Within HSE06, tetragonal CaYPt2 (P4/mmm) is found to have a calculated bandgap of 0.00 eV. Li2Zn2AsP (Cm) (+1.2% uniaxial strain along [100]) was studied in HSE06, where its calculated bandgap equals 1.71 eV. LuAu5 (F-43m) was studied in HSE06, where its calculated bandgap equals 0.00 eV. Within LDA, tetragonal K2CaCdBi2 (P-4m2) (same cell size and shape as K2CaCdSb2) is found to have a calculated bandgap of 0.34 eV. Within HSE06, Ge8Si7C (R3m) is found to have a calculated bandgap of 0.00 eV. rhombohedral MgCdSSe (R3m) (under biaxial strain of -2.25% in the (0001) plane) was studied in DD-RSH-CAM, where its calculated bandgap equals 2.73 eV. Within MGGAC, cubic LiScAuAl (F-43m) is found to have a calculated bandgap of 0.47 eV. Within HSE06, tetragonal silver aluminum ditelluride (AgAlTe2) (I-42d) (at p = 8 GPa) is found to have a calculated bandgap of 2.34 eV. When AgAlTe2 (I-42d) at ambient pressure is measured, the band gap is 2.27 eV. Within HSEsol, cubic Rb2MgCdF6 (Fm-3m) (under biaxial strain of +1.5% in the (001) plane) is found to have a calculated bandgap of 7.06 eV. monoclinic aluminum orthoniobate (AlNbO4) (P2/c) was studied in HSE06, where its calculated bandgap equals 4.75 eV. Within DD-RSH-CAM, LuC3O6H3 (R3m) is found to have a calculated bandgap of 8.26 eV. Within r2SCAN, tetragonal HfNb5Au2 (P-4m2) is found to have a calculated bandgap of 0.00 eV. Within HSEsol+SOC, tetragonal Ti2HfNbRu4 (P4/mmm) is found to have a calculated bandgap of 0.00 eV. Rb2HfBr4I2 (C2/m) (-1.2% uniaxial strain along [010]) was studied in HSE06, where its calculated bandgap equals 3.86 eV. monoclinic CaMgAsO4F (C2/c) was studied in r2SCAN+D3(BJ)-ATM, where its calculated bandgap equals 5.16 eV. trigonal In2GaTe3 (P-3m1) (under biaxial strain of +2% in the (0001) plane) was studied in MN12-SX, where its calculated bandgap equals 0.00 eV. rhombohedral CsRb2WO3F3 (R3) was studied in DD-RSH-CAM, where its calculated bandgap equals 8.90 eV. Ag2CdSiS4 (Pmn21) (+0.8% biaxial strain in the (010) plane) was studied in B1WC, where its calculated bandgap equals 2.11 eV. In experiments on unstrained Ag2CdSiS4 (Pmn21), the band gap is 2.56 eV (powder, diffuse reflectance). orthorhombic Fe3Ga (Immm) was studied in PBEsol+DMFT, where its calculated bandgap equals 0.00 eV. Within SCAN, cubic platinum ditelluride (PtTe2) (Pa-3) is found to have a calculated bandgap of 0.00 eV. Experiment gives PtTe2 (layered 1T, P-3m1) a band gap of 0.5 eV (monolayer, scanning tunneling spectroscopy). rhombohedral ordered Cd0.6Hg0.4Se (R3m) was studied in AM05, where its calculated bandgap equals 0.00 eV. Within SCAN0, tetragonal Cu2CrS4 (P-42m) (+2% biaxial (001) strain at constant perpendicular cell length) is found to have a calculated bandgap of 2.05 eV. PNbO4 (Cmcm) was studied in WC, where its calculated bandgap equals 1.86 eV. trigonal Cd3Hg2Zn3S8 (P3m1) was studied in EV93, where its calculated bandgap equals 1.23 eV.